DFT results

cubic aluminum nitride (space group F-43m), at 3 GPa
functional: DFT-PBEsol
volume: 10.3 Å³ per atom
measured: AlN (P63mc) at ambient pressure: volume 10.43 Å³/atom (diffraction)

HfS2Te2Zr (space group Cm), +1% biaxial strain in the (100) plane
functional: rVV10
lowest optical phonon at the zone centre (negative if imaginary): 57.96 cm⁻¹

Al2InP2Sb (space group I-4m2)
functional: DFT (LDA)
volume: 24.1 Å³ per atom

BPbTi3 (space group Pm-3m), on the lattice of Ti3GaB
functional: DFT-PBEsol
lowest optical phonon at the zone centre (negative if imaginary): 146.8 cm⁻¹